First-principles data

* ThRhCd2 (Fm-3m): r2SCAN atomic volume 21.8 Å³/atom
* post-titanite CaGe2O5: HSE06 maximum directional lattice thermal conductivity κ_lat at T = 300 K (BTE with HSE06 force constants) 10.90 W m-1 K-1
* Ca4MnO5 (I4/m): r2SCAN enthalpy of formation -2.93 eV per atom
* (001)-oriented Sm2PbTe surface (I41/amd): r²SCAN+rVV10 work function Φ 3.78 eV
* ZnFeCrO4 spinel (Imma): r²SCAN+U computed band gap Eg 1.58 eV
* Co(SCN)2 (C2/m), (001) surface: r2SCAN E_surf 0.03 J/m^2
* Tm4NiAl (F-43m): r2SCAN enthalpy of formation -0.38 eV per atom
* Sr2TbRuO6 (P21/c), (11-3) surface: r2SCAN E_surf 1.26 J/m^2
* Ba3In2O6 (I4/mmm): r²SCANh atomic volume 17.3 Å³/atom; vs experimental value: volume 17.33 Å³/atom (diffraction)
* In2F3 (C2/m): HSE06 computed band gap Eg 1.57 eV
* Mn5Co6Al (Cmmm): r2SCAN mean interband contribution to Im ε between 800 and 2500 nm 32.6, ⟨σ_abs⟩/V over the 700–1350 nm band for a small sphere in H₂O 7.66 μm² per μm³, ⟨σ_abs⟩/V over the 400–700 nm band for a small sphere in H₂O 8.4 μm² per μm³
* BeGeAs2 (I-42d): Boltzmann equation in r²SCAN r2SCAN Boltzmann-transport lattice thermal conductivity anisotropy (highest/lowest direction) at 300 K 1.02, lowest directional κL at 300 K (r2SCAN, phonon BTE) 45.25 W m-1 K-1, mode-averaged phonon linewidth normalized by frequency at 300 K with the r2SCAN meta-GGA 0.2 %, BTE-calculated mean phonon thermal conductivity κph at 300 K using the r²SCAN functional 45.99 W m-1 K-1
* La2InTe (Cmcm): Boltzmann equation in r²SCAN wave-like tunneling fraction of the lattice thermal conductivity at 300 K from the Boltzmann transport equation with r2SCAN 2.25 %, mode-averaged phonon linewidth normalized by frequency at 300 K with the r2SCAN meta-GGA 0.9 %
* AgGaTe2 (I-42d), temperature: 300: Boltzmann equation in PET-MAD, on a structure that the potential relaxed and DFT didn't mean phonon thermal conductivity κph at 300 K from the Peierls-Boltzmann equation with a learned interatomic potential 2.35 W m-1 K-1, κL along the highest-κL direction (BTE, MLIP, 300 K) 2.38 W m-1 K-1, min. principal κL (300 K, BTE, MLIP) 2.29 W m-1 K-1, κL anisotropy (max/min) at 300 K from the phonon BTE with an ML potential 1.04, direction-averaged LTC in the isotopically pure limit at 300 K (MLP-based phonon BTE) 2.37 W m-1 K-1, MLIP-BTE average phonon linewidth normalized by frequency at 300 K 2.24 %; vs experimental value: thermal conductivity 1 W/(m K) (chalcopyrite, 300 K)
* (11-20)-oriented MgZn4Se5 surface (P3m1): r²SCAN+rVV10 E_surf 0.50 J/m^2
* CuIn4AlSe8 (P-42m): r²SCAN+rVV10 shear modulus G 19 GPa, elastic modulus (E) 49 GPa
* RbLa3Se4 (P63/mmc): r2SCAN electrical resistivity due to phonon scattering at 300 K in the direction of highest conductivity, calculated with r²SCAN 53.02 uOhm cm
* K2PaF7 (C2/c): a fit to the RPA's screening (on r²SCAN's bands) inverse screening length μ 1.43 Å⁻¹
* Ba2N (R-3m): r²SCAN+rVV10 enthalpy of formation -0.64 eV per atom
* antiperovskite Co3ZnN: r2SCAN shear modulus G 110 GPa, elastic modulus (E) 282 GPa
* cubic ZnTe: r2SCAN ε_elec from r2SCAN 7.84; vs experimental value: electronic permittivity 7.3 (cubic, 300 K)
* 1T-ZrTe2 (P-3m1): linear response in PBEsol λ 0.39
* SrMo5O8 (P21/c): r2SCAN enthalpy of formation -2.17 eV per atom
* eta-Hf3N2 (R-3m): r²SCAN with the coupling to phonons electronic specific heat coefficient γ calculated with r2SCAN 3.83 mJ/(mol K²)